CrNb5O4 (P4/mmm) (double counting: following, bands: pbesol, kelvin: 600) was studied in PBEsol+DMFT at 600 K, where its magnetic ions' share of the states at the poorer edge of the gap by DMFT, taken as 0 if there is no gap or a wide band sets it equals 0.00 %. Within DFT (r2SCAN), SrCa3Ni2Ir2O12 (Pnn2) is found to have a density of 6.51 g/cm³, an energy above competing phases of 17 meV/atom and a cohesive energy of 5.21 eV/atom. MgMo2Se7 (P1) was studied in r2SCAN+rVV10, where its formation energy equals -0.50 eV per atom. Within DFT (r2SCAN), La2Ni17 (R-3m) is found to have a bulk modulus of 155 GPa. cubic Hf3N4 (I-43d) was studied in DFT (r2SCAN), where its volume equals 10.8 Å³ per atom. In the lab, it shows a volume of 10.75 Å³/atom (diffraction). Within r2SCAN+DMFT at 600 K with a fixed double counting, Mo2Ga2C (P63/mmc) is found to have a magnetic ions' share of the states at the poorer edge of the gap by DMFT, taken as 0 if there is no gap or a wide band sets it of 0.00 %. BaNi(SeO3)2 (R-3) was studied in r2SCAN+U, where its density equals 5.08 g/cm³ and its energy above competing phases equals 28 meV/atom. hafnium boride (Hf<sub>5</sub>B<sub>2</sub>) (C2/m) was studied in DFT (r2SCAN), where its volume equals 17.0 Å³ per atom. Within r2SCAN+rVV10, At4 Cs1 Rb2 Tl1 (10-10) (R-3m) is found to have a surface energy of 0.22 J/m². Within r2SCAN+rVV10, CsAsTe (I-4) is found to have a volume of 46.7 Å³ per atom. Within r2SCAN+rVV10, Mg1 Sb4 Te4 (R-3m) is found to have a shear modulus of 17 GPa and a Young's modulus of 43 GPa. Within DFT (r2SCAN), Be1 N2 P1 (Aea2) is found to have a bulk modulus of 182 GPa. MAB phase Mn<sub>2</sub>AlB<sub>2</sub> (111) (Cmmm) was studied in DFT (r2SCAN), where its work function equals 4.77 eV. Within DFT (r2SCAN), V<sub>2</sub>FeIr intermetallic (Ama2) is found to have a formation energy of -0.37 eV per atom. magnesium niobium silicide (MgNb<sub>2</sub>Si) (P-1) was studied in DFT (r2SCAN), where its density equals 5.56 g/cm³, its energy above competing phases equals 70 meV/atom, its cohesive energy equals 5.23 eV/atom and its states at Fermi level equals 0.54 per eV per atom. O4 Si1 Tl4 (P2<sub>1</sub>3) was studied in hybrid DFT (HSE06), where its computed band gap equals 3.32 eV. Li2Ti2VN5 (P-3m1) was studied in DFT (r2SCAN), where its formation energy equals -1.26 eV per atom. titanium molybdenum sulfide (TiMo<sub>6</sub>S<sub>8</sub>) (R-3) was studied in DFT (r2SCAN), where its bulk modulus equals 82 GPa. tin molybdenum oxide (SnMoO<sub>4</sub>) (I4<sub>1</sub>md) was studied in r2SCAN+U, where its volume equals 11.8 Å³ per atom. Sn2VO5 (P21/c) was studied in r2SCAN+U+rVV10, where its density equals 5.96 g/cm³ and its energy above competing phases equals 89 meV/atom. Within DFT (r2SCAN), CaCo<sub>3</sub>Cu<sub>5</sub> intermetallic (P3m1) (remark: the magnetic order is undecided) is found to have a net magnetic moment of 0.59 μB per atom. Within r2SCAN+rVV10, Ge1 Te4 Y2 (P1) is found to have a volume of 32.5 Å³ per atom. Within DFT (r2SCAN), indium titanium nitride (InTiN<sub>2</sub>) (R3m) is found to have a density of 5.83 g/cm³, an energy above competing phases of 85 meV/atom, a cohesive energy of 5.12 eV/atom and a states at Fermi level of 0.19 per eV per atom. NiIn2O5 (C2/m) was studied in r2SCAN+U, where its formation energy equals -1.43 eV per atom.